Computed values

Within GW (G0W0 from PBE), ordered Ge₀.₅Si₀.₅O₂ (Cmmm, no. 65) (uniaxial strain ∥ [100]: +1.5%) is found to have a calculated band gap of 4.95 eV.
WSSe (P-3m1) was studied in PBE+rVV10L, where its calculated band gap equals 0.90 eV. Experimentally, WSSe (P3m1) has an optical gap of 1.84 eV (film, 1 layer, photoluminescence band centre).
Within LAK, Pb2ZrNbO6 (I4mm) is found to have a calculated band gap of 0.00 eV.
Within GGA-PBE, NaAuClI (Pmm2, no. 25) (at the lattice parameters of AgAuClI) is found to have a calculated band gap of 0.92 eV.
ordered AlSe₀.₇₅S₀.₂₅ (P3m1, no. 156) was studied in GW (G0W0 from PBE), where its calculated band gap equals 2.12 eV.
CrB-type CuZr (uniaxial strain ∥ [001]: +3%) was studied in MS2, where its calculated band gap equals 0.00 eV.
Within HSE06@PBE, HfSnSSe3 (P3m1) (+1.5% biaxial strain in the (0001) plane) is found to have a calculated band gap of 1.22 eV.
Within GW (G0W0 from PBE), hexagonal diamond Si (P63/mmc) is found to have a calculated band gap of 0.97 eV. When it is measured, the band gap is 1.2 eV (4-layer polytype, optical transmission).